Calculated properties

## MoO3 [R-3], temperature: 900, bands: hse06, carriers: electrons, doping: 19
strained cells' levels (r²SCAN, without spin-orbit coupling) results
conduction-band deformation potential: 0.8 eV

## hafnium ditelluride [R-3m, No. 166]
r²SCAN+D4 results
shear modulus G: 13 GPa
elastic modulus: 33 GPa

## SrCa2GeS4 [Cm, No. 8]
hybrid DFT (HSE06) results
theoretical E_g (direct): 1.73 eV

## Zr2V3Al [P6_3/mmc, No. 194]
DFT (r2SCAN) results
average volume per atom: 17.5 Å³/atom

## Cu4ZnS5 [P3m1, No. 156]
DFT (r2SCAN) results
absolute reflectance anisotropy between polarizations at 555 nm: 19 points

## silicon monoselenide [Cmc2_1, No. 36]
r²SCAN+D4 results
lattice thermal conductivity along the a axis at 300 K from the Boltzmann transport equation with r2SCAN: 15.09 W/mK
b-axis lattice thermal conductivity at 300 K from the Boltzmann transport equation with r2SCAN: 1.14 W/mK
lattice contribution to the c-axis thermal conductivity at 300 K from Boltzmann transport theory at the r2SCAN level: 13.92 W/mK
four-phonon (4ph) share of scattering among the phonons responsible for heat transport at 300 K from the Peierls–Boltzmann equation in r2SCAN: 16.5 %
phonon mean free path at 50% cumulative lattice thermal conductivity at 300 K (BTE, r2SCAN): 21.9 nm
average lattice thermal conductivity κ_L at 300 K without isotope scattering (Boltzmann transport equation, r2SCAN): 10.41 W/mK

## Hf5Si3 [I4/mcm, No. 140]
DFT (r2SCAN) results
total magnetic moment per atom: 0.00 μB per atom

## HfZrGa6 [I4mm, No. 107], spin-orbit: if heavy
the bands' velocities (r²SCAN, with PBEsol's spin-orbit correction) results
r2SCAN plasma energy including any spin-orbit correction: 4.98 eV

## BaLaFeO4 [I4mm, No. 107]
r²SCAN+U results
maximum atomic magnetic moment μ_max: 3.88 μ_B
saturation magnetic polarisation J_s: 0.00 T
energy by which FM order is favored over the best competing order: -209 meV per magnetic atom

## LaNi2Si2 [I4/mmm, No. 139]
DFT (r2SCAN) results
red-green coordinate a* minus yellow-blue coordinate b*: 1.0

## BaTaNbSe4 [Pbcm, No. 57], temperature: 600, bands: hse06, carriers: holes, doping: 19
perturbation theory (r²SCAN) results
optical dielectric constant (AMSET input): 11.9

## Ag7HgZrNb7O24 [R3, No. 146], gap: HSE06, wavelength: 589, thickness: 500
r²SCAN with independent particles and HSE06's gap results
variation of the optical absorption onset with polarisation: 0.04 eV
α at λ = 589 nm: 0.00 per μm
maximum theoretical power conversion efficiency (PCE) of a solar absorber layer 500 nm thick: 0.8 %
high-frequency dielectric constant ε_∞ in the independent-particle approximation: 5.38
reciprocal dispersive power: 19.4

## AlP [P42/mnm], (301) surface
r²SCAN+rVV10 results
E_surf: 0.96 J m⁻²

## wurtzite boron arsenide [P6_3mc, No. 186]
an optimally tuned hybrid with spin-orbit coupling results
theoretical E_gap: 1.81 eV
measured: BAs (zincblende, F-43m): band gap 1.82 eV

## Mg(NO3)2 [Pa-3]
hybrid DFT (HSE06) results
theoretical E_gap: 6.02 eV

## Ni3CuP8 [C2/m, No. 12]
DFT (r2SCAN) results
crystal density: 4.79 g/cm^3
signed distance to the hull of all other phases (positive above): 78 meV/atom
energy of cohesion: 4.04 eV per atom
DOS at E_F: 0.33 per eV per atom

## magnesium orthosilicate(20-21) surface [P-3m1, No. 164]
DFT (r2SCAN) results
E_surf: 1.59 J m⁻²

## Sn2GeTe3 [P3_1, No. 144]
strained cells' stresses (r²SCAN) results
P-wave modulus M as provided to AMSET: 57 GPa

## Li2ZnGeS4 [I-4, No. 82]
DFT (r2SCAN) results
average volume per atom: 20.0 Å³/atom
measured: Li2ZnGeS4 (Pc): volume 19.84 Å³/atom (296 K, diffraction)

## SrTa2N4 [P2_1, No. 4]
r²SCAN with the gap of HSE06, with independent particles results
film k at 193 nm: 1.20
index of refraction of the film at 193 nm: 2.22

## AlMoO4 [Cmmm, No. 65]
r²SCAN+U results
average volume per atom: 10.0 Å³/atom

## CaAg4Al8Si [P4mm, No. 99]
DFT (r2SCAN) results
bulk modulus B_0: 87 GPa

## AgBi8Cu7O8Se2S6 [C2, No. 5]
r²SCAN+rVV10 results
average volume per atom: 16.4 Å³/atom

## Li3Pb2Lu3Te8(01-15) surface [R-3m, No. 166]
r²SCAN+rVV10 results
remark: perhaps lowered by a distortion
E_surf: 0.42 J m⁻²